1. LaLiGa intermetallic (space group P6$_3$/mmc, hexagonal): r²SCAN (remark: without LO-TO splitting) maximum zone-center phonon frequency (no LO-TO splitting) 353 1/cm
2. La$_2$Cr$_2$CSi$_2$ (space group I4/mmm, tetragonal): LDA bulk modulus B$_0$ 68 GPa
3. yttrium iron germanide (YFe$_2$Ge$_2$) (space group I4/mmm, tetragonal), using the YPt$_2$Ge$_2$ cell parameters: PBEsol magnetic moment 0.79 μB per atom
4. C$_8$H$_{14}$O$_6$Se$_2$ (space group P$\bar{1}$, triclinic): LDA electron effective mass 1.79 mₑ
5. Ni$_8$Al intermetallic (space group I4/mmm, tetragonal): PBEsol crystal density 8.650 g/cm3, mean nearest-neighbor separation 2.444 Å, lattice constant a 7.388 Å, lattice constant c 3.493 Å, average of the 14 shortest interatomic distances from the Ni site 2.607 Å
6. VNi$_7$ intermetallic (space group Fm$\bar{3}$m, cubic), (001) in-plane biaxial strain of +3%: MEAM (force field) E(ε) − E(0) 17.33 meV atom⁻¹, mean in-plane stress (negative in compression) 8.383 GPa
7. C$_2$H$_5$N$_3$O$_3$ (space group Cc, monoclinic), at 1 gigapascals: r2SCAN+rVV10 volume 7.6 Å³ per atom [expt.: C2H5N3O3 (Cc) at ambient pressure: volume 8.42 Å³/atom (77 K, diffraction)]
8. ZrRuFeAl intermetallic (space group F$\bar{4}$3m, cubic): LDA volume 13.9 Å³ per atom